formula  symmetry  system  method  remark  result  expt.
rhombohedral Al$_{4}$P$_{2}$AsSb  #160  at p = 2 GPa  GFN1-xTB (tight binding)  -  average volume per atom 21.7 A^3/atom  -
orthorhombic Pb$_{2}$SnSiO$_{8}$  #65  -  LDA  -  average volume per atom 11.6 A^3/atom  -
stannite SnCdAg$_{2}$S$_{4}$  -  -  PET-MAD-S 1.6+D3(BJ) (machine-learned potential)  -  lowest ω$_{opt}$(Γ) (< 0 if imaginary) 31.29 cm-1  -
Ir6SiGe  I-42m  +0.75% uniaxial strain along [001]  PBEsol  -  mean density of states in a window of roughly ±0.2 eV centred on E$_{F}$ 0.554 states/eV per atom; energy difference ΔE with respect to the unstrained lattice 0.933 meV atom⁻¹; uniaxial stress (tension positive) 2.739 GPa  -
tetragonal Al$_{6}$Cu$_{2}$RhPt$_{3}$  #107  (001) plane strained biaxially by +2%  optB88-vdW  -  mean density of states in a window of roughly ±0.4 eV centred on E$_{F}$ 0.367 states/eV per atom; average in-plane stress (tensile positive) 3.180 GPa  -
trigonal GaInPAs  #156  (10$\bar{1}$0) plane strained biaxially by +0.8%  r2SCAN  -  average volume per atom 24.5 A^3/atom  -
orthorhombic GaFe$_{3}$  #71  ε = +2% along [010], all other strain components zero  PBEsol  -  net magnetic moment μ 1.67 μB per atom  -
tetragonal Ga$_{2}$CuRu  #123  -  PBEsol  without LO-TO splitting  highest optical phonon frequency at Γ 248 cm-1  -
rhombohedral WNb$_{3}$S$_{8}$  #166  -  r2SCAN+D3(BJ)  -  average volume per atom 19.3 A^3/atom  -
hexagonal NbGe  #194  -  PBEsol+DMFT  -  largest local d moment surviving at long times in the paramagnet 0.211 μ_B; largest instantaneous d-shell magnetic moment 1.768 μ_B; quasiparticle mass enhancement 1.173  -
orthorhombic PtNbSi  #62  -  MGGAC  -  mean density of states in a window of roughly ±0.4 eV centred on E$_{F}$ 0.522 states/eV per atom  -
hexagonal CuAl  #191  uniaxial [1$\bar{1}$00] strain of +2.4%  EAM (force field)  -  energy difference ΔE with respect to the unstrained lattice 2.440 meV atom⁻¹; uniaxial stress (tension positive) 2.212 GPa  -
monoclinic Zn$_{3}$HgS$_{2}$Se$_{2}$  #6  uniaxial [100] strain of +1%  r2SCAN  -  calculated E$_{g}$ (direct) 1.203 eV  -
trigonal CdSr$_{2}$O$_{3}$  #164  -  SevenNet-0 (machine-learned potential)  -  average volume per atom 16.2 A^3/atom  -
cubic BN  #216  -  LDA  -  calculated E$_{g}$ (direct) 8.839 eV  BN (hexagonal (h-BN), P63/mmc): smallest direct gap = 6.45 eV (film, doped, 300 K, photocurrent excitation spectroscopy)
rhombohedral AlAgS$_{2}$  #166  uniaxial [1$\bar{1}$00] strain of -1.2%  PBEsol  without LO-TO splitting  highest optical phonon frequency at Γ 468 cm-1  -
WRuCu2  I-4m2  -  PET-OMat-S (machine-learned potential)  -  average volume per atom 13.4 A^3/atom  -
TiSTe  P-3m1  -4.5% biaxial strain in the (0001) plane  HSE06  -  calculated E$_{gap}$ 0.00 eV  -
monoclinic CuBSe$_{2}$  #12  -  PBEsol  -  compression modulus 36 GPa  -
orthorhombic SnCdCu$_{2}$S$_{2}$Te$_{2}$  #42  at p = 0.5 GPa  PBEsol  -  lowest ω$_{opt}$(Γ) (< 0 if imaginary) 42.87 cm-1  -
tetragonal Cu$_{2}$SrO$_{2}$  #141  -  r2SCAN  -  average volume per atom 14.6 A^3/atom  -
CsIrO2  P-3m1  -  HSE06  -  E$_{f}$ -0.73 eV per atom  -
tetragonal InHg$_{2}$AgS$_{4}$  #121  -  r2SCAN  -  E$_{f}$ -0.41 eV per atom  -
Sr3Ca5As4  C2  +3.38% shear strain between [010] and [001]  r2SCAN  without LO-TO splitting  highest optical phonon frequency at Γ 226 cm-1  -
cubic Ga$_{2}$PdLi  #225  -  WC  -  mean density of states in a window of roughly ±0.2 eV centred on E$_{F}$ 0.243 states/eV per atom; mean Fermi speed 10.31 10⁵ m/s  -
orthorhombic Zn$_{7}$CdSe$_{2}$Te$_{6}$  #25  (010) plane strained biaxially by -0.8%  HSEsol  -  calculated E$_{gap}$ 1.77 eV  -
A15 PtV$_{3}$  #223  -  CHGNet 0.3.0 (machine-learned potential)  -  average volume per atom 14.0 A^3/atom  volume = 13.95 Å³/atom (diffraction)
RbBe2F5  C2  +4.5% shear strain between [001] and [010]  PBEsol  without LO-TO splitting  highest optical phonon frequency at Γ 951 cm-1  -
tetragonal AlAg$_{5}$  #123  at p = 1.5 GPa  r2SCAN+SOC  -  average volume per atom 16.7 A^3/atom  -
hexagonal Al$_{3}$CoPt$_{2}$Ti$_{3}$  #189  -  r2SCAN+rVV10  -  average volume per atom 14.9 A^3/atom  -
Sn4Si3C  P3m1  -  GAM  -  average volume per atom 25.3 A^3/atom  -
NbPO5  P4/nmm  +0.8% biaxial strain in the (100) plane  PBEsol  -  average volume per atom 12.3 A^3/atom  unstrained NbPO5 (P4/n): volume = 11.97 Å³/atom (diffraction)